Calculated properties

When zirconia (P4₂/nmc, #137) is calculated with DFT-r2SCAN, the a-axis lattice constant is 3.601 angstrom and the lattice parameter c is 5.228 angstrom. In experiments on it, a = 5.11 Å (tetragonal, face-centred fluorite-type cell).
When triclinic ruthenium tetraphosphide (single point on the r2SCAN geometry) is calculated with G0W0@r2SCAN, the calculated Eg^dir is 1.81 eV. As measured, RuP4 (P-1) has a band gap of 0.64 eV (h, triclinic, powder, 400 to 550 K, thermal gap, twice the resistivity activation energy, resistivity vs temperature).
When phenakite (beryllium silicate) is calculated with BLYP, the K0 is 171 GPa. When Be2SiO4 (R-3) is measured, the bulk modulus is 212.8 GPa (phenacite, single crystal, 298 K, adiabatic).
We ran PBE+U on wolframite-type manganese tungstate and found that its K0 is 122 GPa. In experiments on it, the bulk modulus is 131 GPa (single crystal, high-pressure single-crystal diffraction of Macavei and Schulz).
When ilmenite nickel titanate is calculated with B3LYP (remark: in its own antiferromagnetic order), the magnetization M is 0.00 μ_B/atom. As measured, it has a saturation moment per atom of 0.446 μB (in a saturating field, 1.5 K, pulsed-field magnetisation).
When TbPO4 (I41/amd) is calculated with RPBE (remark: the highest of several in any direction), the LO phonon frequency at Γ is 1113 1/cm.
We ran revPBE+D3 on monoclinic TaNi₃ and found that its Ni spin magnetic moment ms is 0.00 Bohr magnetons.
We ran PBE0 on silver pyrovanadate (Pbca, #61) (single point on the r2SCAN geometry) and found that its calculated Eg^dir is 3.48 eV.
We ran r2SCAN0 on α-tin monoxide and found that its a-axis lattice constant is 3.771 angstrom and its lattice parameter c is 4.982 angstrom. As measured, SnO (P4/nmm) has a = 3.803, c = 4.838 Å (black, litharge type).
When Th₂Se₅ (Pbcn, #60) is calculated with B3LYP, the formation enthalpy is -1.71 eV atom⁻¹.
We ran DFT-r2SCAN on manganese titanate-I (remark: the highest of several in any direction; with HSE06's ε∞) and found that its LO phonon frequency at Γ is 770 1/cm.
When chromium aluminum carbide MAX phase (P6₃/mmc, #194) is calculated with optB88-vdW, the K0 is 174 GPa. In the lab, it shows a bulk modulus of 165 GPa (MAX phase).
We ran r2SCAN+rVV10 on wulfenite (PbMoO4) (I41/a) and found that its calculated bandgap is 2.86 eV.
We ran DFT-r2SCAN on SrO2 (I4/mmm) and found that its formation enthalpy is -2.10 eV atom⁻¹. Experiment gives SrO2 (I4/mmm) a formation enthalpy of -633.4 kJ/mol (298 K).
We ran DFT (LDA) on orthorhombic cesium lead bromide (Pnma, #62) (remark: it relaxed far from the starting structure) and found that its a-axis lattice constant is 8.365 angstrom, its cell length b is 11.484 angstrom and its lattice parameter c is 7.595 angstrom. Measurements on it find a = 5.874 Å (perovskite, on the paper's own axes).
When Tl2Cu2SnS4 (Ibam) is calculated with revPBE, the formation enthalpy is -0.29 eV atom⁻¹.